## cristobalite-type BAsO4 [I-4, No. 82]
strained cells' levels (r²SCAN, without spin-orbit coupling) results
conduction-band deformation potential: 1.5 eV

## Tm3Sb (thulium antimonide) [P42/n, No. 86]
PBEsol results
bulk modulus K: 65 GPa

## alpha-PrB3O6
r²SCAN+rVV10 results
lattice thermal conductivity along the a axis at 300 K from the Boltzmann transport equation with r2SCAN: 7.89 W m⁻¹ K⁻¹
κL along b at 300 K (r2SCAN, phonon BTE): 3.86 W m⁻¹ K⁻¹
lattice thermal conductivity along [001] at 300 K obtained by solving the BTE with r2SCAN force constants: 4.56 W m⁻¹ K⁻¹
Λ50 at 300 K (phonon BTE, r2SCAN): 19.9 nm
κL (avg., isotopically pure, 300 K, r2SCAN-BTE): 6.57 W m⁻¹ K⁻¹
relative weight of four-phonon processes in the scattering of heat-conducting phonons at 300 K (r2SCAN Boltzmann transport): 12.0 %

## NaBa4Al2B8O18Br3 [P42nm, No. 102]
r²SCAN0, of the electrons alone, at long wavelengths results
birefringence δ: 0.020
index of refraction (n): 1.662

## Ag2MgSnS4 [P-42m]
perturbation theory (r²SCAN) results
optical dielectric constant (AMSET input): 6.0

## Ca-Au-Bi compound Ca3Au2Bi [P-3m1, No. 164], (11-20)-oriented surface
r²SCAN+rVV10 results
γ_surf: 0.8 J/m^2

## cuprite Cu2O
AMSET without the carriers' screening of phonons (r²SCAN's bands fitted to HSE06's, with spin-orbit coupling) results
AMSET-calculated electron mobility μe at 600 K: 53 cm² V⁻¹ s⁻¹
S (AMSET, ne = 10¹⁹ cm⁻³, T = 600 K): -365 uV/K
AMSET electron mobility along the second-best axis at 600 K: 53 cm² V⁻¹ s⁻¹
intrinsic electron–polar-phonon scattering rate at 600 K: 24.5 per ps
relative contribution of polar optical phonons to electron scattering in the pure crystal at 600 K: 64 %
n-type electrical conductivity from AMSET at a carrier density of 10¹⁹ cm⁻³ and T = 600 K: 52 S/cm

## Tl2BeSnTe4 [I-42m], (110) surface
r²SCAN+rVV10 results
ionization energy: 4.6 eV

## V3Mo3Si2 (vanadium molybdenum silicide) [R32, No. 155]
isotropic Eliashberg theory in PBEsol results
superconducting critical temperature Tc from the isotropic Eliashberg equations: 0.1 K

## Sr4Bi2O [I4mm]
G0W0@r²SCAN (with r²SCAN's spin-orbit coupling added) results
smallest direct bandgap in single-shot GW (G₀W₀) with spin–orbit effects: 1.51 eV
calculated G₀W₀+SOC gap difference Eg(direct) − Eg(fundamental): 0.07 eV

## ZrFe3Si2 (zirconium iron silicide) [P6/mmm, No. 191], (11-21)-oriented surface
r2SCAN results
WF: 4.2 eV

## Ag2CuPTe4 [Pmn21, No. 31]
HSEsol results
net magnetic moment μ: 0.0 μB per atom

## Y-Ga compound YGa3 [Pm-3m, No. 221], (211)-oriented surface
r2SCAN results
γ_surf: 0.7 J/m^2

## YHS [P-6m2, No. 187], temperature: 300
HSE06 results
largest principal value of the lattice thermal conductivity tensor at 300 K (HSE06, phonon BTE): 31.20 W m⁻¹ K⁻¹
isotopically pure mean κL at 300 K (HSE06, BTE): 29.03 W m⁻¹ K⁻¹
fraction of the scattering of heat-carrying phonons arising from four-phonon (4ph) processes in an HSE06 Boltzmann transport calculation at 300 K: 7.0 %
MFP below which phonons contribute 50% of κ_lat at 300 K (HSE06, BTE): 62.3 nm
a-axis lattice thermal conductivity at 300 K (BTE, HSE06): 31.20 W m⁻¹ K⁻¹
κ_lat along the b axis at 300 K from the phonon Boltzmann equation in HSE06: 31.20 W m⁻¹ K⁻¹

## ScTa2O6 [P321]
r2SCAN results
mean atomic volume: 12 Å3/atom

## Y6Pt2C (yttrium platinum carbide) [P21/c, No. 14]
HSE06 results
remark: without scattering by electrons; metallic, and in good metals electrons carry most of the heat; the lattice part leaves out scattering by electrons, so may be too high
a-axis lattice thermal conductivity at 300 K (BTE, HSE06): 1.20 W m⁻¹ K⁻¹
κ_lat along the b axis at 300 K from the phonon Boltzmann equation in HSE06: 1.18 W m⁻¹ K⁻¹
lattice part of the thermal conductivity parallel to c at 300 K (Boltzmann transport theory, HSE06 hybrid DFT): 1.01 W m⁻¹ K⁻¹
isotopically pure mean κL at 300 K (HSE06, BTE): 1.14 W m⁻¹ K⁻¹
largest principal value of the lattice thermal conductivity tensor at 300 K (HSE06, phonon BTE): 1.23 W m⁻¹ K⁻¹

## KNdZnTe3 (potassium neodymium zinc telluride) [Cmcm, No. 63]
HSE06 results
remark: 4f levels left out
calculated direct band gap: 2.05 eV

## Mn-Cu-Al compound MnCuAl2 [P4/mmm, No. 123]
r2SCAN results
hyperbolic bandwidth: 0.00 eV
chroma C*: 2
CIELAB lightness: 80.8
CIE a*: 0.00
yellowness (b*): -2
minimum plasma frequency over polarization directions: 4.44 eV

## Sr2Zr7O16 (strontium zirconium oxide) [R-3, No. 148]
HSE06 results
calculated direct band gap: 5.83 eV
calculated band gap with SOC: 5.67 eV

## LaGe (lanthanum germanide) [Cmcm, No. 63]
PBEsol results
bulk modulus K: 67 GPa

## AgMn4Se8 (silver manganese selenide) [F-43m, No. 216], temperature: 300, mass of: Ag, mass: 24.0
Boltzmann equation in r²SCAN, with Ag's mass set to 24 results
remark: without scattering by electrons or spins; metallic, and in good metals electrons carry most of the heat; the lattice part leaves out scattering by electrons, so may be too high
average lattice thermal conductivity at 300 K (BTE, r2SCAN) with the atomic mass of one element changed: 3.51 W m⁻¹ K⁻¹
largest eigenvalue of κ_lat (r2SCAN, phonon BTE, T = 300 K, one element's mass altered): 3.51 W m⁻¹ K⁻¹
r2SCAN BTE phonon thermal conductivity κph in the direction of poorest heat conduction at 300 K, with one element assigned a different mass: 3.51 W m⁻¹ K⁻¹
ratio of κph along the most conductive direction to that along the least conductive at 300 K with one element assigned a different mass (Boltzmann transport, r²SCAN meta-GGA): 1.00
direction-averaged κL at 300 K without isotope scattering (r2SCAN phonon BTE, modified atomic mass for one element): 3.56 W m⁻¹ K⁻¹
κph,a (300 K, r2SCAN BTE, modified mass for one atomic species): 3.51 W m⁻¹ K⁻¹

## HgCrTeO6 [C2/c]
Boltzmann equation in the hybrid HSE06 results
proportion of lattice thermal conductivity due to interband phonon tunnelling at 300 K (Boltzmann transport, HSE06): 4.47 %
phonon ⟨Γ/ω⟩ at 300 K (HSE06, BTE): 1.91 %

## Ti2PbC [P63/mmc], (0001) surface
r2SCAN results
γ_surf: 1.4 J/m^2

## Sc-Pt-In compound Sc3Pt2In3 [Cmcm, No. 63]
r2SCAN results
mean atomic volume: 21 Å3/atom

## Ni-Zn compound Ni13Zn3 [Amm2, No. 38]
r2SCAN results
formation energy: -0.1 eV atom⁻¹

## Au2ThF8 (gold thorium fluoride) [P-1, No. 2]
r²SCAN+rVV10 results
ρ: 7.96 g cm⁻³
formation energy ΔEcp relative to the most competing phases: 86 meV/atom
cohesion energy: 4.44 eV atom⁻¹

## Ti5VC6 (titanium vanadium carbide) [C2/m, No. 12]
r2SCAN results
room-temperature resistivity: 21 μΩ cm

## CdGeP2 chalcopyrite
r2SCAN results
lattice thermal conductivity along the a axis at 300 K from the Boltzmann transport equation with r2SCAN: 14.11 W m⁻¹ K⁻¹
κL along b at 300 K (r2SCAN, phonon BTE): 14.11 W m⁻¹ K⁻¹
lattice thermal conductivity along [001] at 300 K obtained by solving the BTE with r2SCAN force constants: 14.09 W m⁻¹ K⁻¹
Λ50 at 300 K (phonon BTE, r2SCAN): 336.9 nm
κL (avg., isotopically pure, 300 K, r2SCAN-BTE): 14.60 W m⁻¹ K⁻¹
relative weight of four-phonon processes in the scattering of heat-conducting phonons at 300 K (r2SCAN Boltzmann transport): 11.0 %
expt.: thermal conductivity = 11 W/(m K) (298 K)

## ScCoRu [Imma]
PBEsol results
maximum atomic magnetic moment μ_max: 0.61 μB
spontaneous magnetization: 0.00 T
Fermi-level spin polarization magnitude: 0.00 %
energy of the lowest non-ferromagnetic order relative to the ferromagnetic state: -5 meV per magnetic atom

## In2GeTe [I-42d, No. 122]
PBEsol results
shear modulus of elasticity: 19 GPa
modulus of elasticity: 49 GPa

## PbS (lead sulfide) [Pnma, No. 62]
HSE06+D3 results
mean atomic volume: 25 Å3/atom
expt.: PbS (Fm-3m): volume = 25.98 Å³/atom (200 K, diffraction)

## half-Heusler LiBeAs
r²SCANh results
formation energy: -0.5 eV atom⁻¹